Simulation summary

| Crystal | Symmetry | System | Functional | Remark | Volume per atom [Å³/atom] | expt. |
|---|---|---|---|---|---|---|
| orthorhombic MnNbZr | Imma | - | SevenNet-0 (machine-learned potential) | doubtful: it relaxed to a cell whose proportions differ from the given one's by over 8% | 17.3 | - |
| orthorhombic O4TaTi | Cmmm | - | MACE-MPA-0 (machine-learned potential) | - | 11.4 | - |
| orthorhombic NbO8TiV2 | Cmmm | (100) biaxial strain, ε = -1.2% | r²SCAN | - | 10.3 | - |
| rhombohedral As7Ga6In | R3m | at 4 gigapascals | GGA-PBEsol | - | 22.2 | - |
| Ti4PtSi3 | Pm | - | MACE-MPA-0 (machine-learned potential) | - | 15.4 | - |
| trigonal GeSi | P3m1 | (0001) biaxial strain, ε = +0.8% | GGA-PBE | - | 22.4 | - |
| hexagonal O2Sn | P6_222 | - | PET-MAD-S 1.6 (machine-learned potential) | - | 22.5 | O2Sn (P42/mnm): volume 11.91 Å³/atom (diffraction) |
| VNiP | F-43m | - | GGA-PBEsol | - | 13.0 | - |